In the lab, Ga0.25Al0.75N (alloy, wurtzite, P63mc) shows a band gap of 5.25 eV (film, 300 K, deep-UV photoluminescence). Calculations on ordered Ga0.25Al0.75N (R3m, #160) with DFT-HSE06 yield a calculated smallest direct gap of 4.16 eV, a calculated band-gap energy (incl. SOC) of 3.90 eV, a D_calc of 4.03 g/cm3 and a decomposition energy (negative if stable) of 27 meV atom⁻¹.
With DFT-HSE06, we obtain for YBiZrO5 (R3m, #160) a calculated smallest direct gap of 4.23 eV.
Calculations on CrVO2(OH)2 (C2/m, #12) with DFT-HSE06 yield a calculated smallest direct gap of 2.89 eV.
Calculations on WBe2C2 (P63/mmc, #194) (no spin) with DFT-HSE06 yield a calculated smallest direct gap of 0.37 eV and a D_calc of 9.40 g/cm3.